We ran r2SCAN+rVV10 on SnS (Cmc21, #36) and found that its V/N is 25 Å³/atom. In experiments on SnS (Pnma), the volume is 24.19 Å³/atom (diffraction).
We ran AM05 on ZrGe5N8 (R-3m, #166) and found that its V/N is 11 Å³/atom.
We ran GFN1-xTB (tight binding) on NbMoS3Se (P3m1) (+0.75% uniaxial strain along [11-20]) (remark: doubtful: it relaxed to a cell whose proportions differ from the given one's by over 8%) and found that its V/N is 17 Å³/atom.
We ran HSE on Zn3Ge (Pm-3m, #221) and found that its V/N is 16 Å³/atom.
We ran PET-OMat-S (machine-learned potential) on NiCoAl (Cmcm) and found that its V/N is 12 Å³/atom.
We ran revPBE0 on LiCuInAlS4 (I-4, #82) and found that its V/N is 21 Å³/atom.
When La2PtO2 (I4/mmm, #139) is calculated with r²SCAN, the V/N is 20 Å³/atom.
When LaNbO4 (P4/nbm, #125) is calculated with HSE, the V/N is 14 Å³/atom. When LaNbO4 (C2/c) is measured, the volume is 13.85 Å³/atom (diffraction).
When NiCu (R-3m) is calculated with PET-OMat-S (machine-learned potential), the V/N is 11 Å³/atom.
When Zn2CdHgS3Se (Pm, #6) ((001) biaxial strain, ε = +2.4%) is calculated with r²SCAN, the V/N is 24 Å³/atom.
We ran r²SCAN on NbAgGa2 (P4/mmm, #123) and found that its V/N is 16 Å³/atom.
When famatinite-type In3GaAs4 (I-42m) is calculated with SOGGA11, the V/N is 27 Å³/atom.
When AgSb2 (P-3m1, #164) is calculated with GGA-PBEsol, the V/N is 25 Å³/atom.
When KLi2SbSe3S (Cm, #8) is calculated with r²SCAN, the V/N is 27 Å³/atom.
We ran GGA-PBEsol on ZrTaZn4 (F-43m, #216) and found that its V/N is 15 Å³/atom.
When SnPbGe4 (Cm, #8) is calculated with HSE, the V/N is 28 Å³/atom.
We ran BEEF-vdW on Pb2NiF6 (P-3) and found that its V/N is 15 Å³/atom.
We ran SCAN on NbRh7 (Fm-3m, #225) and found that its V/N is 14 Å³/atom.
When CdMgPt2Al (I-4m2, #119) is calculated with SevenNet-0 (machine-learned potential), the V/N is 19 Å³/atom.
We ran OFR2 on MgCdZnTe3 (Imm2, #44) and found that its V/N is 32 Å³/atom.
When ZnVGe (P4/nmm, #129) is calculated with LDA, the V/N is 14 Å³/atom.
When HfPd2Ag (P4/mmm, #123) is calculated with r²SCAN, the V/N is 17 Å³/atom.
When SrPbHg2O2S2 (P3m1, #156) is calculated with rVV10, the V/N is 23 Å³/atom.
When Ca2PtAu (Fm-3m) is calculated with TPSS, the V/N is 22 Å³/atom.